Simulation summary

| Formula | Space group | Case | Functional | Result | lab value |
|---|---|---|---|---|---|
| L10 CoPt | - | - | DFT (PBEsol) | density of states within about 0.4 eV of the Fermi energy 1.175 states/eV per atom; spin polarization ratio near the Fermi energy -53.35 %; maximum local spin moment 1.851 μ_B | ordered moment 1.7 μB (for Co, on a powder) |
| Ti6CuTe2 | P-62m, #189 | - | vdW-DF2 | density of states within about 0.4 eV of the Fermi energy 0.921 states/eV per atom | - |
| Sr4GaSi3 | Pmm2, #25 | point defect Al_Si (site 1 of 3), 1 out of 12 | r2SCAN meta-GGA | density of states within about 0.4 eV of the Fermi energy 0.343 states/eV per atom | - |
| ScFeIn5 | Pmmm, #47 | point defect Cr_Fe, 1 out of 4 | HSE06 hybrid DFT | density of states within about 0.4 eV of the Fermi energy 0.343 states/eV per atom; spin polarization ratio near the Fermi energy -5.44 %; net spin magnetisation per cell 1.665 μ_B; maximum local spin moment 3.938 μ_B | - |
| Sc2NO | R-3m, #166 | point defect Zr_Sc, 1 out of 26 | HSE06 hybrid DFT | density of states within about 0.4 eV of the Fermi energy 0.212 states/eV per atom | - |
| TiZnIn2 | P4/mmm, #123 | point defect Ga_Zn, 1 out of 8 | r2SCAN+SOC | density of states within about 0.4 eV of the Fermi energy 0.388 states/eV per atom | - |
| YZrZn2 | Fm-3m, #225 | point defect Sc_Y, 1 out of 8 | DFT (PBEsol) | density of states within about 0.4 eV of the Fermi energy 0.891 states/eV per atom | - |
| TiAu2 | I4/mmm, #139 | - | r2SCAN+rVV10 | density of states within about 0.4 eV of the Fermi energy 0.508 states/eV per atom; spin polarization ratio near the Fermi energy 42.56 %; maximum local spin moment 0.480 μ_B | - |
| ScHf2Pt2 | P4/mbm, #127 | point defect V_Sc[0], cell size N_atoms = 30 | HISS | density of states within about 0.4 eV of the Fermi energy 0.564 states/eV per atom | - |
| La6ZrO12 | R-3, #148 | point defect Zr_La[0], cell size N_atoms = 38 | r2SCAN+rVV10 | density of states within about 0.4 eV of the Fermi energy 0.938 states/eV per atom | - |
| Pd2Cu2Sn | C2/m, #12 | point defect Zn_Pd, 1 out of 12 | HSE06 hybrid DFT | density of states within about 0.4 eV of the Fermi energy 0.264 states/eV per atom | - |
| MgHfPd2 | P6_3/mmc, #194 | - | OFR2 | density of states within about 0.4 eV of the Fermi energy 0.586 states/eV per atom | - |